When Ga5P3As2 (No. 8) (pressure: 2 GPa) is calculated with HSE, the theoretical energy band gap is 2.04 eV. Experimentally, GaAs0.4P0.6 (alloy, F-43m) at ambient pressure has a band gap of 2.1 eV (300 K). We ran r²SCAN on MgSc2Zr (No. 99) and found that its phonon-limited in-plane resistivity ρab at 300 K is 41.62 μΩ-cm, its 300 K lattice-scattering resistivity along c is 118.1 μΩ-cm, its λ is 0.298 and its electronic MFP λe (T = 300 K) is 4.101 nm.